{"formula": "Al2InGaO6", "sg": "P-3m1", "xc": "GGA-PBE", "volume [Å³/atom]": 11}
{"formula": "Ni3Sn4", "sg": "C2/m", "case": "-0.5% biaxial strain in the (001) plane", "xc": "GGA-PBEsol", "volume [Å³/atom]": 17, "experimental value": "unstrained Ni3Sn4 (C2/m): volume 17.86 Å³/atom (diffraction)"}
{"formula": "cubic BaTiO3", "sg": "Pm-3m", "case": "lattice parameters set to SrTiO3 values", "xc": "GGA-PBE", "remark": "doubtful", "hole mass (harmonic mean over directions) [m_e]": 1.133}
{"formula": "β-Si3N4", "sg": "P63/m", "case": "-1.6% biaxial strain in the (0001) plane", "xc": "HSE06@PBE", "calculated smallest direct gap [eV]": 5.841, "experimental value": "unstrained Si3N4 (cubic spinel, Fd-3m): band gap 4.8 eV (powder, soft X-ray absorption and emission spectroscopy)"}
{"formula": "B-Ta2O5", "sg": "C2/c", "case": "[001]–[010] shear strain: +6.75%", "xc": "HSE06@PBE", "calculated smallest direct gap [eV]": 5.140, "experimental value": "unstrained Ta2O5 (Amm2): band gap 4.0 eV (powder, diffuse reflectance)"}
{"formula": "monoclinic Hg4Zn4S5Se3", "sg": "Cm", "xc": "MACE-MPA-0 (machine-learned potential)", "shear modulus (Hill average) [GPa]": 19.34, "Young's modulus (Hill average) [GPa]": 51.71, "Poisson's ratio (Hill average)": 0.337, "longitudinal speed of sound in a polycrystal [km/s]": 3.582, "transverse speed of sound in a polycrystal [km/s]": 1.778, "elastic Debye temperature [K]": 203.8}
{"formula": "orthorhombic Pb3ZrSn2O9", "sg": "Pmm2", "case": "+0.5% isotropic strain within the (001) plane", "xc": "PET-OMAD-S (machine-learned potential)", "energy relative to the unstrained cell [meV/atom]": 0.519, "mean in-plane stress, positive in tension [GPa]": 1.187}
{"formula": "1T-NbSe2", "sg": "P-3m1", "case": "-0.5% isotropic strain within the (0001) plane", "xc": "r²SCAN+rVV10", "remark": "without LO-TO splitting", "highest zone-center phonon frequency [cm-1]": 312}
{"formula": "NbS2", "case": "nanosheet", "xc": "LDA", "density of states within about 0.2 eV of the Fermi level [states/eV per atom]": 0.844, "mean in-plane Young's modulus of the sheet [N/m]": 93.50}
{"formula": "tetragonal Pb2ZnF6", "sg": "I4/mmm", "case": "pressure: 7.5 GPa", "xc": "optB88-vdW", "hole mass (harmonic mean over directions) [m_e]": 1.221}
{"formula": "rhombohedral FeNiC2O6", "sg": "R-3", "xc": "MACE-MPA-0 (machine-learned potential)", "remark": "not the ground state", "shear modulus (Hill average) [GPa]": 49.02, "Young's modulus (Hill average) [GPa]": 128.6, "elastic constant C11 [GPa]": 230.8, "elastic constant C12 [GPa]": 97.72, "elastic constant C13 [GPa]": 65.69, "elastic constant C33 [GPa]": 144.9}
{"formula": "SnGe", "sg": "F-43m", "xc": "SevenNet-0 (machine-learned potential)", "formation energy [eV/atom]": 0.0}
{"formula": "rhombohedral Cs2CdSe2O6", "sg": "R-3m", "xc": "LDA", "formation energy [eV/atom]": -1.6}
{"formula": "monoclinic TaNbO5", "sg": "P21/m", "case": "[001]–[010] shear strain: +0.75%", "xc": "GGA-PBEsol", "energy relative to the unstrained cell [meV/atom]": 0.050, "shear stress [GPa]": 0.155}
{"formula": "rhombohedral CoAuIn4", "sg": "R-3m", "case": "+2.4% equibiaxial strain in (10-10), other strain components zero", "xc": "CHGNet 0.3.0 (machine-learned potential)", "energy relative to the unstrained cell [meV/atom]": 9.140, "mean in-plane stress, positive in tension [GPa]": 2.584}
{"formula": "orthorhombic ZrSi2", "sg": "Fddd", "xc": "GGA-PBE", "density [g/cm³]": 4.899, "mean distance to the nearest neighbour [Å]": 2.662, "lattice constant a [Å]": 5.115, "lattice constant b [Å]": 8.697, "lattice constant c [Å]": 8.985, "mean distance from the Zr site to its 10 nearest neighbours [Å]": 2.842, "experimental value": "ZrSi2 (C49, Cmcm): density 4.9 g/cm³ (x-ray)"}
{"formula": "orthorhombic HfTi3O8", "sg": "Immm", "case": "+1% strain applied along the [010] axis", "xc": "GGA-PBE", "lattice constant a [Å]": 6.639, "lattice constant b [Å]": 6.743, "lattice constant c [Å]": 12.12, "density [g/cm³]": 5.513, "mean distance to the nearest neighbour [Å]": 1.970, "shortest distance from Hf to its first shell of neighbours [Å]": 2.071}
{"formula": "RuCuAg", "sg": "I4mm", "xc": "PET-OMAD-S (machine-learned potential)", "volume [Å³/atom]": 14}
{"formula": "CuAu-ordered InGaSb2", "case": "-1.6% strain applied along the [100] axis", "xc": "GGA-PBEsol", "remark": "without LO-TO splitting", "highest zone-center phonon frequency [cm-1]": 207}
{"formula": "rhombohedral KNa4CuSb2", "sg": "R-3m", "xc": "PBEsol+SOC", "remark": "doubtful: it includes the strain energy of another functional's geometry", "formation energy [eV/atom]": -0.3}
{"formula": "hcp Hf", "sg": "P63/mmc", "case": "at 4.5 GPa", "xc": "r²SCAN", "density of states within about 0.2 eV of the Fermi level [states/eV per atom]": 0.655, "mean Fermi velocity [10⁵ m/s]": 4.278}
{"formula": "Mo2S3Se", "case": "sheet", "xc": "LDA", "calculated smallest direct gap [eV]": 1.758}
{"formula": "trigonal Cr2Nb2C3Si", "sg": "P3m1", "xc": "PET-OMat-S (machine-learned potential)", "formation energy [eV/atom]": -0.2}
{"formula": "trigonal CaSb2O6", "sg": "P-31m", "case": "lattice parameters set to PbSb2O6 values", "xc": "GGA-PBEsol", "remark": "without LO-TO splitting", "highest zone-center phonon frequency [cm-1]": 613}
{"formula": "trigonal SrZn2N2", "sg": "P-3m1", "xc": "LDA", "mean electron effective mass [m_e]": 0.07}
{"formula": "cubic Ni2GeO4", "sg": "Fd-3m", "case": "ferromagnetic (001) sheets with alternating magnetization", "xc": "PBEsol+U", "net magnetic moment [μB/atom]": 0.0}
{"formula": "monoclinic In3Ga5Sb8", "sg": "Pm", "xc": "PET-OMAD-S (machine-learned potential)", "remark": "without LO-TO splitting", "highest zone-center phonon frequency [cm-1]": 209}
{"formula": "hexagonal Sn2SiC", "sg": "P-6m2", "xc": "MS2", "remark": "doubtful: it includes the strain energy of another functional's geometry", "formation energy [eV/atom]": 2.0}
{"formula": "TaWSn2S8", "sg": "Pmm2", "xc": "LDA", "density of states within about 0.4 eV of the Fermi level [states/eV per atom]": 0.388}
{"formula": "Mo2Se2TeS", "case": "nanosheet, biaxial strain ε_∥ = +0.75%", "xc": "CHGNet 0.3.0 (machine-learned potential)", "lowest optical phonon at the zone centre (negative if imaginary) [cm⁻¹]": 45.54}
{"formula": "rhombohedral InBe4Au3", "sg": "R3", "xc": "GGA-PBE", "formation energy [eV/atom]": 0.0}
{"formula": "orthorhombic SrPbZr2O6", "sg": "Pmm2", "xc": "PW91", "remark": "doubtful: it includes the strain energy of another functional's geometry", "formation energy [eV/atom]": -3.0}